Computed values

compound; space group; case; method; remark; result; lab value
TiCuZnSn; Pmmm, #47; -; HSE06 hybrid DFT; -; "polycrystalline transverse sound velocity 2.901 km s⁻¹; Debye characteristic temperature from elastic data 380.0 K"; -
Ti₃AlC; Pm3̄m, #221; -; PBEsol+DMFT; -; calculated energy gap 0.00 eV; -
Pb₂Sn₂Se₂TeS; Cm, #8; -; HSE06 hybrid DFT; -; "shortest Te–neighbor distance in the first coordination shell 3.036 Å; distance from Te to its farthest first-shell neighbor 3.322 Å"; -
Cs₂AsOF₅; I4mm, #107; -; r2SCAN+D3(BJ)-ATM; -; electron effective mass 0.81 m_0; -
InGa₃BAs₅; R3m, #160; -; PET-OMat-S (machine-learned potential); without LO-TO splitting; highest Γ-point phonon frequency 602 cm^-1; -
Zr3VC4; Cmmm; -; HSE06 hybrid DFT; -; lowest optical phonon frequency at Γ (imaginary shown as negative) 63.05 cm^-1; -
HfSi₂GeO₈; Cmm2, #35; -; HSE06+BSE; -; refractive index at λ = 589 nm from the Bethe–Salpeter equation 2.005; -
AlRhPdZn; F4̄3m, #216; -; PET-OMAD-S (machine-learned potential); without LO-TO splitting; highest Γ-point phonon frequency 284 cm^-1; -
KZn₄P₃; R3̄m, #166; -; r2SCAN meta-GGA; -; atomic volume 19.9 Å³/atom; volume = 20.19 Å³/atom (200 K, diffraction)
PtAg₅; P2/m, #10; -; r2SCAN meta-GGA; -; "cell length a 4.089 Å; lattice parameter b 4.080 Å; length of lattice vector c 6.388 Å; mass density 12.08 g cm⁻³; average nearest-neighbor distance 2.854 Å; avg. distance from Pt to its 12 NNs 2.867 Å"; -
trigonal BaSi2; P-3m1; +3.6% shear strain between [0001] and [1-100]; PET-MAD-S 1.6 (machine-learned potential); -; lowest optical phonon frequency at Γ (imaginary shown as negative) 119.1 cm^-1; -
CaLaIrIn; Amm2, #38; -; DFT (PBEsol); -; lowest optical phonon frequency at Γ (imaginary shown as negative) 76.75 cm^-1; -
ordered Mg₀.₈Zn₀.₂O; R3̄m, #166; -; PET-OMAD-S (machine-learned potential); without LO-TO splitting; highest Γ-point phonon frequency 666 cm^-1; -
alpha-GeSe; Pnma, #62; under biaxial strain of -1.5% in the (001) plane; r2SCAN+rVV10; -; "strain energy per atom 1.884 meV atom⁻¹; avg. in-plane stress (+ = tension) -0.855 GPa"; -
MgTiRhGa; F4̄3m, #216; -; DFT (PBEsol); -; εs 39.9; -
HfTeH₂; R3m, #160; -; mBEEF; -; heat of formation -0.49 eV/atom; -
chalcopyrite MgSiAs2; I-42d; -2% biaxial strain in the (110) plane; DFT (PBEsol); -; atomic volume 22.9 Å³/atom; -
2H-Si; -; under biaxial strain of -1% in the (112̄0) plane; HSE06 hybrid DFT; -; atomic volume 19.8 Å³/atom; unstrained Si (Fd-3m): volume = 20.02 Å³/atom (300 K, diffraction)
Ga3Al2N2As3; I-4m2; -; DFT (PBEsol); -; "elastic stiffness c44 63.88 GPa; ν_VRH 0.287; Vickers hardness HV from an empirical formula 7.430 GPa; longitudinal wave velocity of the polycrystalline aggregate 5.744 km s⁻¹; polycrystalline transverse sound velocity 3.140 km s⁻¹; Debye characteristic temperature from elastic data 404.1 K"; -
LiYTe2; I41/amd; -; HSE06 hybrid DFT; -; calculated energy gap 1.56 eV; -
AlZrZn2; P4/mmm; -; DFT (PBEsol); -; bulk modulus 102 GPa; -
Cd₃BiClI₂; Pm, #6; -; DFT (PBEsol); -; atomic volume 38.6 Å³/atom; -
LaCoGa5; P4/mmm; -; DFT-LDA; -; atomic volume 17.5 Å³/atom; -
W₄AlGe; I422, #97; -; PET-OMAD-S (machine-learned potential); -; "Voigt–Reuss–Hill shear modulus 110.9 GPa; polycrystalline Young's modulus (Hill) 289.9 GPa; elastic stiffness c11 361.5 GPa; elastic stiffness c12 237.3 GPa; elastic stiffness c13 155.5 GPa; elastic stiffness c33 430.2 GPa"; -
Ti₂CoAl₃; P4/mmm, #123; -; HISS; -; calculated energy gap 0.00 eV; -
KLi₂VO₄; I4̄2m, #121; -; r2SCAN+rVV10; -; atomic volume 12.2 Å³/atom; -
WRuIr₂; Ama2, #40; -; DFT (PBEsol); -; bulk resistivity at room temperature 11.6 uOhm cm; -
ZrVSi; P4/nmm, #129; -; MACE-MPA-0 (machine-learned potential); -; atomic volume 16.6 Å³/atom; volume = 16.41 Å³/atom (diffraction)
LaIrCu; Imma; -; HSE06 hybrid DFT; -; calculated energy gap 0.00 eV; -
NbIr₃Si₄; R3, #146; -; MACE-MPA-0 (machine-learned potential); without LO-TO splitting; highest Γ-point phonon frequency 395 cm^-1; -
BeCu₂PbSe₄; I4̄2m, #121; -; HSE06 hybrid DFT; -; calculated energy gap 0.00 eV; -
NbRh₂; P6₃/mmc, #194; -; DFT (PBEsol); without LO-TO splitting; highest Γ-point phonon frequency 231 cm^-1; -